Calculations on RbKSe (No. 131) with GGA-PBEsol yield a directional harmonic mean hole mass ⟨1/m$_h$*⟩⁻¹ of 2.263 mₑ, a G$_{Hill}$ of 7.37 GPa, a modulus of elasticity (Hill average) of 19.22 GPa, a C11 of 26.09 GPa and a C12 of 12.74 GPa. With PET-OMAD-S (machine-learned potential), we obtain for D022 VNi3 (I4/mmm) (-0.75% biaxial strain in the (001) plane) an elastic strain energy of 1.256 meV per atom and a mean in-plane stress σ$_∥$ (positive = tensile) of -2.507 GPa. With LDA, we obtain for ordered InP$_{0.25}$As$_{0.75}$ (No. 121) a lowest optical-branch frequency at the BZ center (negative for an imaginary mode) of 52.28 cm⁻¹. Calculations on MgGa$_2$SiP$_4$ (No. 121) with r²SCAN yield a lowest optical-branch frequency at the BZ center (negative for an imaginary mode) of 119.3 cm⁻¹, an average high-frequency dielectric constant of 8.709, an isotropic average of the lattice thermal conductivity tensor at 300 K of 30.19 W/mK, a κ$_L$ (⊥ c, 300 K) of 31.26 W/mK, a phonon thermal conductivity along the c-axis at 300 K of 28.07 W/mK and a κ$_l$,avg (300 K, no isotope scattering) of 30.86 W/mK. Calculations on CoNi3 (R-3m) with r²SCAN yield a lowest optical-branch frequency at the BZ center (negative for an imaginary mode) of 106.1 cm⁻¹. Experiment gives Sr2AlNbO6 (Fm-3m) a = 7.779 Å (295 K, X-ray powder diffraction). Calculations on double perovskite Sr$_2$AlNbO$_6$ with r²SCAN yield a length of lattice vector a of 7.789 Å, a crystal density of 5.497 g/cm³, a mean distance to the closest neighbouring atom of 2.087 Å and a Sr–neighbour distance averaged over the 12 closest atoms of 2.754 Å. Calculations on As1 Cl1 I2 Mg1 Zn2 (Pm, No. 6) with PET-OMAD-S+D3(BJ) (machine-learned potential) yield a volume of 28 Å³ per atom. Experiment gives unstrained NiO (rhombohedral, R-3m) an ordered moment of 2 μB (for Ni, neutron diffraction). With GGA-PBEsol, we obtain for NiO (No. 166) (-2.25% axial strain in the [11$\bar{2}$0] direction) a frequency of the highest optical mode at Γ in the computed cell of 430.9 cm⁻¹, a largest local spin magnetic moment μ$_{spin}$ of 1.300 Bohr magnetons, an elastic strain energy of 2.443 meV per atom and an axial stress under uniaxial loading (tensile positive) of -3.966 GPa.